Calculated properties

Mg4CsPAs2 in P4/mmm, No. 123, +2% (100) biaxial strain, out-of-plane dimension fixed / LDA / strain-induced change in total energy: 4.716 meV atom⁻¹ / average in-plane stress (tensile positive): 1.480 GPa
strontium manganese ruthenium phosphide (SrMnRuP2) in I-4m2, No. 119 / PET-OMat-S (machine-learned potential) (remark: not the ground state) / enthalpy of formation: -0.84 eV per atom
Co4Al3Ge in P4/mmm / PBEsol / crystallographic density Dx: 7.097 g cm⁻³ / mean NN distance: 2.437 angstrom / unit-cell edge length a: 2.836 angstrom / lattice constant c: 11.32 angstrom / mean first-shell distance ⟨R⟩ for the Co site: 2.556 angstrom
GaAlO3 in P21/m, on the lattice of ScAlO3 / LDA / computed Eg (direct): 2.902 eV; vs experiment: GaAlO3 (alloy, R-3c): band gap 6.45 eV (film, XPS energy-loss onset)
Al6As5Sb in P-4m2, No. 115 / r2SCAN+rVV10 / enthalpy of formation: -0.52 eV per atom
MgHg2STe2 in Cm, No. 8 / PBEsol / enthalpy of formation: -0.41 eV per atom
SrMg2N2 in P-3m1, -1% biaxial strain in the (0001) plane / r²SCAN / strain-induced change in total energy: 2.222 meV atom⁻¹ / average in-plane stress (tensile positive): -2.393 GPa
Fe3Ge in Pm-3n / r²SCAN / crystallographic density Dx: 8.054 g cm⁻³ / mean NN distance: 2.382 angstrom / unit-cell edge length a: 4.627 angstrom / average nearest-neighbor distance at the 14-coordinate Fe site: 2.688 angstrom
BaHfBi2 intermetallic in R-3m, No. 166 / HSE06 / mean density of states in a window of roughly ±0.2 eV centred on EF: 0.154 states/eV per atom / mean Fermi velocity ⟨vF⟩: 6.038 10⁵ m/s / polycrystalline shear modulus in the Voigt-Reuss-Hill approximation: 26.47 GPa / polycrystalline Young's modulus (Hill): 67.05 GPa / elastic constant C11: 79.15 GPa / elastic constant C12: 24.38 GPa
cerium iron germanide (CeFeGe3) in I4mm, No. 107, under uniaxial strain of +1% in the [001] direction / PBEsol / volume per atom: 17.6 Å³ per atom
ZnHfPtPd intermetallic in F-43m, No. 216 / PBEsol / lowest Γ-point phonon frequency excluding acoustic modes (imaginary reported as negative): 99.10 cm⁻¹
barium rhodium silicide (BaRh2Si) in R-3m, No. 166 / r²SCAN (remark: doubtful: two programs disagree under PBEsol) / lattice constant c: 17.43 angstrom
RuAsO4 in I41md / PBEsol / B0: 205 GPa
titanium oxide (Ti3O) in R-3c, No. 167 / r²SCAN / volume per atom: 13.6 Å³ per atom; vs experiment: Ti3O (P-31c): volume 13.72 Å³/atom (diffraction)
AlIn4N4Sb in R3m, No. 160 / PBEsol (remark: doubtful: the cell is unstable against strain in DFT) / elastic constant C11: 154.0 GPa / elastic constant C12: 84.40 GPa / elastic constant C13: 30.42 GPa / elastic constant C33: 83.12 GPa / elastic constant C44: -58.41 GPa
calcium palladium aluminum silicide (CaPdAlSi2) in I-4m2, No. 119 / r²SCAN / c-axis resistivity–mean free path product: 23.46 10⁻¹⁶ Ω m²